Simulation summary

compound; space group; case; functional; remark; result; experiment
rhombohedral PdSeSr2; R-3m, #166; -; vdW-DF2; -; calculated Eg^dir 0.941 eV; -
Co2Zn2Ge; P-3m1; -; PBEsol+DMFT; -; calculated electronic band gap 0.00 eV; -
trigonal Ca2MgS3; P-3m1, #164; -; SCAN+rVV10; -; volume 21.0 A^3/atom; -
orthorhombic ordered Rb0.5Li0.5Br; Immm, #71; under uniaxial strain of +1.5% in the [100] direction; vdW-DF2; -; "energy difference ΔE with respect to the unstrained lattice 0.444 meV atom⁻¹; uniaxial stress σ (positive in tension) 0.333 GPa"; -
wurtzite BeO; P63mc; +0.75% biaxial strain in the (11-20) plane; DFT (r2SCAN); -; "a-axis length 2.707 Å; cell length c 4.409 Å; ρ 2.984 g/cm³; average nearest-neighbor distance 1.648 Å; distance from beryllium to the closest atom in its first coordination shell 1.648 Å; largest Be–ligand distance in the first coordination shell 1.664 Å"; "unstrained BeO (bromellite (zincite type), P63mc): a = 2.698, c = 4.377 Å (299 K, X-ray diffraction); unstrained BeO (α, P63mc): density 3.01 g/cm³"
Cu3Au-type Pt3V; -; under uniaxial strain of +3% in the [001] direction; r2SCAN+rVV10; -; "mean density of states in a window of roughly ±0.2 eV centred on EF 0.957 states/eV per atom; average vF 2.877 10⁵ m/s; degree of spin polarisation around EF 62.40 %; largest on-site spin moment 1.687 μB; energy difference ΔE with respect to the unstrained lattice 9.783 meV atom⁻¹; uniaxial stress σ (positive in tension) 7.112 GPa"; unstrained Pt3V (phase not stated): ordered moment 1 μB (for V, 1.7 K, atomically ordered)
tetragonal Ag4O3; I41/amd, #141; -; hybrid DFT (HSE06); -; calculated electronic band gap 0.00 eV; -
Ba3TiSn2O9; P-3m1; -; DFT (PBEsol); -; "long-wavelength index of refraction (isotropic average) 2.272; birefringence Δn (ne − no) -0.009"; -
rhombohedral GaSSeTl; R3m, #160; -; rVV10; -; volume 26.8 A^3/atom; -
orthorhombic ordered Ga0.4Al0.6P0.8As0.2; Imm2, #44; biaxial ε∥ = -1.2%, (010) plane; DFT (r2SCAN); -; "a-axis length 3.849 Å; b-axis lattice constant 3.924 Å; cell length c 27.19 Å; ρ 3.390 g/cm³; average nearest-neighbor distance 2.361 Å; distance from arsenic to the closest atom in its first coordination shell 2.412 Å"; -
trigonal Ag2Pd3PtS6; P-3m1, #164; at p = 8 GPa; r2SCAN+SOC; -; calculated electronic band gap 0.48 eV; -
monoclinic AsCuGe2Sb2; Cm, #8; -; DFT (r2SCAN); -; "mean density of states in a window of roughly ±0.4 eV centred on EF 0.104 states/eV per atom; highest phonon frequency at q = 0 for the cell used in the calculation 256.8 cm-1; enthalpy of mixing ΔH_mix from the Imm2 end members CuGe2As3 and CuGe2Sb3 -5.581 meV atom⁻¹"; -
Ta2Nb; I4/mmm; -; DFT (PBEsol); -; calculated electronic band gap 0.00 eV; -
Zr2PdCu3Al2; P3m1; -; MACE-MPA-0 (machine-learned potential); without LO-TO splitting; top zone-centre optical mode 297 cm-1; -
tetragonal Al7Ba2Ge; P-4m2, #115; -; hybrid DFT (HSE06); -; mean density of states in a window of roughly ±0.2 eV centred on EF 0.176 states/eV per atom; -
monoclinic Ag2S2SiTe2Zn; C2, #5; -; DFT (r2SCAN); -; lowest q = 0 optical phonon frequency ν_opt (minus sign if imaginary) 42.95 cm-1; -
monoclinic BiIS; C2/m, #12; -; r2SCAN+D3(BJ); -; volume 31.6 A^3/atom; BiIS (Pnma): volume 29.62 Å³/atom (diffraction)
monoclinic Co2Ir2Ni; Cm, #8; -; TM; -; magnetic moment per atom 0.78 μB per atom; -
orthorhombic Ba2GaSi; Amm2, #38; -; LAK; doubtful: it includes the strain energy of another functional's geometry; formation enthalpy -0.42 eV atom⁻¹; -
trigonal As2BGa2Sb; P3m1, #156; -; PET-OMat-S (machine-learned potential); -; formation enthalpy -0.05 eV atom⁻¹; -
tetragonal CaLi2OTe; P4/mmm, #123; -; DFT (PBEsol); -; B0 56 GPa; -
rhombohedral BiCsF6K2; R3, #146; at p = 3 GPa; DFT (PBEsol); -; static dielectric constant ε0 6.1; -
tetragonal S4SrW; I41/a, #88; -; PET-OMat-S (machine-learned potential); -; formation enthalpy -0.98 eV atom⁻¹; -
trigonal Ga2GeNi9; P-3m1, #164; -; PBEsol+SOC; -; "mean density of states in a window of roughly ±0.4 eV centred on EF 0.986 states/eV per atom; largest on-site spin moment 0.195 μB; maximum absolute local orbital moment 0.014 μB"; -